Crystal  Space group  Case  Functional  Remark  Result  lab value
CsCl-type PbS  -  external pressure of 3 GPa  PET-MAD-S 1.6 (machine-learned potential)  -  average volume per atom 23 Å3/atom  PbS (Fm-3m) at ambient pressure: volume 25.98 Å³/atom (200 K, diffraction)
C2CdN2Se2  P2_1/c, #14  -  rVV10  -  conduction-band effective mass 0.78 m₀  -
InGa3Al3P7  R3m  -  PBEsol  -  calculated direct band gap 1.284 eV  -
AgH2OCl  Pmma, #51  (001) in-plane biaxial strain of -1%  r²SCAN  -  longest Cl–X distance (X = first-shell neighbor) 2.234 Å; ε⊥ (normal to the (001) plane) 1.347 %  -
UAuSb2  P4/nmm  +1% biaxial strain in the (001) plane  PBEsol  -  magnetic moment 0.0 Bohr magnetons per atom  unstrained UAuSb2 (P4/nmm): saturation moment per atom 0.2 μB (1.9 K, spontaneous magnetization)
WAs2  I4/mcm, #140  -  SevenNet-l3i5 (machine-learned potential)  -  C44 47.27 GPa; Voigt-Reuss-Hill Poisson ratio ν_VRH 0.351; polycrystalline longitudinal elastic wave velocity vl 4.590 km/s; transverse elastic wave velocity in the polycrystal 2.201 km/s; Debye temperature from elastic constants 286.8 K  -
HgAu2Sc3  P4/mmm, #123  -  r²SCAN  -  density ρ 10.08 g/cm³; mean nearest-neighbour (NN) spacing 2.939 Å; unit-cell edge length a 3.418 Å; lattice parameter c 10.29 Å; mean bond length between the Au site and its 8 nearest neighbours 2.933 Å  -
MgSc2Ir  P4/mmm  +0.5% biaxial strain in the (110) plane  PBEsol  -  average volume per atom 20 Å3/atom  -
GaPt2La  P6_3/mmc, #194  -  SevenNet-0 (machine-learned potential)  -  formation energy per atom -1.0 eV atom⁻¹  -
Al2MnCr  P4/mmm, #123  -  PBEsol  -  polycrystalline longitudinal elastic wave velocity vl 6.711 km/s; transverse elastic wave velocity in the polycrystal 3.558 km/s; Debye temperature from elastic constants 504.8 K  -
Cd2GeSe4  Aem2, #39  -  r²SCAN  -  relative energy vs. I-42m ordering 69.61 meV per atom  -
ordered Mg0.25Cd0.75Te  P-43m, #215  -  PET-OMat-S (machine-learned potential)  -  bulk elastic modulus 35 GPa  -
Co3Ta4  P6/mmm, #191  -  EAM (force field)  without LO-TO splitting  top zone-centre optical mode 345 cm^-1  -
FePdOTe  Pmmn, #59  up-down-up-down spin configuration  PBEsol  -  DOS within ~0.4 eV of EF 0.928 states/eV per atom; highest spin magnetic moment among all atomic sites 2.707 Bohr magnetons; energy relative to the FM-initialized state 134.3 meV per Fe atom  -
RhRbCs3O4  Cm, #8  [010]–[100] shear strain: +5.4%  mBEEF  -  highest spin magnetic moment among all atomic sites 1.622 Bohr magnetons  -
Ni2TaB4  Immm, #71  -  r²SCAN  -  average volume per atom 9 Å3/atom  -